{"formula": "Mg3Ir2Cu", "sg": "Cmmm", "xc": "PBEsol", "formation energy [eV atom⁻¹]": -0.20}
{"formula": "CaY2F8", "sg": "C2/m", "xc": "r²SCAN", "formation energy [eV atom⁻¹]": -4.34}
{"formula": "Mg2Zn3S5", "sg": "I4/mmm", "xc": "MACE-MPA-0 (machine-learned potential)", "formation energy [eV atom⁻¹]": -0.87}
{"formula": "Ti2Ru3AgAl2", "sg": "I-4m2", "xc": "r²SCAN+SOC", "formation energy [eV atom⁻¹]": -0.64}
{"formula": "Ir4Bi3SbP4", "sg": "P1", "xc": "PET-OMat-S (machine-learned potential)", "formation energy [eV atom⁻¹]": -0.41}
{"formula": "Cs2SeF2BrCl3", "sg": "Fmm2", "xc": "rMS-RPBEl", "formation energy [eV atom⁻¹]": -1.41}
{"formula": "Ti2AlC MAX phase", "xc": "HSE06", "formation energy [eV atom⁻¹]": -0.85}
{"formula": "Y2Mn3NiGe4", "sg": "C222", "xc": "r²SCAN", "remark": "doubtful: the cell isn't fully relaxed", "formation energy [eV atom⁻¹]": -0.58}
{"formula": "Ba2SrZnS4", "sg": "Cmmm", "xc": "r²SCAN", "formation energy [eV atom⁻¹]": -1.79}
{"formula": "Mg6TeS5", "sg": "Pm", "xc": "PBEsol+D3", "remark": "doubtful: it includes the strain energy of another functional's geometry", "formation energy [eV atom⁻¹]": -1.34}
{"formula": "Ag2AlGaSe2Te2", "sg": "C2", "xc": "r²SCAN", "formation energy [eV atom⁻¹]": -0.50}
{"formula": "Li4CaSb2", "sg": "R-3m", "xc": "MS-PBEl", "formation energy [eV atom⁻¹]": -0.77}
{"formula": "In2Ga2STeSe2", "sg": "Pm", "xc": "HSE06+D3(BJ)", "formation energy [eV atom⁻¹]": -0.57}
{"formula": "YZn2", "sg": "P-62m", "xc": "r²SCAN+SOC", "formation energy [eV atom⁻¹]": -0.41, "observed": "YZn2 (Imma): formation enthalpy -143.8 kJ/mol (powder, 298 K, zinc vapour pressure by dew point)"}
{"formula": "Pb3S2Se", "sg": "P-3m1", "xc": "RPA@r²SCAN", "remark": "doubtful: it includes the strain energy of another functional's geometry", "formation energy [eV atom⁻¹]": -0.68}
{"formula": "YSc6InN8", "sg": "Cmmm", "xc": "PET-MAD-S 1.6 (machine-learned potential)", "formation energy [eV atom⁻¹]": -1.88}